DFT results

At the r2SCAN level, TiSi3C4 (Amm2, #38) (biaxial ε_∥ = +1%, (001) plane) (remark: without LO-TO splitting) shows a highest phonon wavenumber at q = 0 (without LO–TO splitting) of 817 cm^-1. At the r2SCAN level, Ca3La2 (R-3m, #166) (remark: without LO-TO splitting) shows a highest phonon wavenumber at q = 0 (without LO–TO splitting) of 150 cm^-1. According to PBEsol, AlGa3N3As (Cm, #8) (lattice parameters set to AlGa3N3P values) (remark: without LO-TO splitting) has a highest phonon wavenumber at q = 0 (without LO–TO splitting) of 624 cm^-1. At the HSE06 level, Ca5Te3SSe (Cm, #8) (remark: without LO-TO splitting) shows a highest phonon wavenumber at q = 0 (without LO–TO splitting) of 226 cm^-1. At the PET-MAD-S 1.6 (machine-learned potential) level, CdO2 (Pa-3, #205) (lattice parameters set to ZnO2 values) (remark: without LO-TO splitting) shows a highest phonon wavenumber at q = 0 (without LO–TO splitting) of 1098 cm^-1. At the r2SCAN level, Mg2SiSe4 (Fd-3m, #227) (remark: without LO-TO splitting) shows a highest phonon wavenumber at q = 0 (without LO–TO splitting) of 397 cm^-1. As measured, MgSiO3 (R-3) has a highest zone-centre phonon of 802 cm⁻¹ (powder, 293 K, Raman spectroscopy). According to PET-OMat-S (machine-learned potential), MgSiO3 (Ibam, #72) (remark: without LO-TO splitting) has a highest phonon wavenumber at q = 0 (without LO–TO splitting) of 1085 cm^-1. At the PBEsol level, Li4ZrS4 (I-42m) (remark: without LO-TO splitting) shows a highest phonon wavenumber at q = 0 (without LO–TO splitting) of 458 cm^-1.